DFT results

With DFT (PBEsol), we obtain for InPS4 (I-4) a lattice parameter a of 5.658 Å and a c-axis lattice parameter of 8.974 Å. When it is measured, a = 5.623, c = 9.058 Å (diffraction).

Calculations on Mn3B4 (Immm) with rVV10 yield a Mn spin magnetic moment ms of 1.58 Bohr magnetons. In the lab, it shows an ordered moment of 0.44 μB (powder, for Mn, Mn at 4(g) site, neutron diffraction).

Calculations on disilver tungstate (Pnn2) (at the r2SCAN geometry) with B3LYP yield a computed Eg (direct) of 3.27 eV. Experimentally, it has an optical gap of 3.22 eV (at an unstated temperature, on a commercial sample).

Calculations on Cs3Bi2I6Cl3 (P-3m1) with HSE06, corrected for spin-orbit coupling yield a computed Eg (direct) of 2.15 eV. As measured, Cs3Bi2I6Cl3 (P-3m1) has an optical gap of 2.07 eV.

Calculations on YAlO3 (Pnma) with HSE06+D3 yield a c33 of 405 GPa, a c44 of 154 GPa and a c66 of 179 GPa.

With r2SCAN0, we obtain for Fe2SiO4 (Pnma) an E_f of -2.42 eV per atom. When it is measured, the formation enthalpy is -1448 kJ/mol (Mg2SiO4 type, 298 K).

Calculations on NaCl-type strontium monotelluride with r2SCAN+D3 yield a modulus of elasticity in shear (isotropic) of 23.4 GPa, an isotropic Young's modulus of 57.9 GPa, a Poisson's ratio (polycrystalline average) of 0.236, a c11 of 88.8 GPa, a c12 of 10.5 GPa and a c13 of 10.5 GPa.

With BLYP, we obtain for disodium hexatitanate (C2/m) a lattice parameter a of 15.411 Å, a b of 3.764 Å, a c-axis lattice parameter of 9.388 Å and a ∠(a, c) of 99.15 degrees.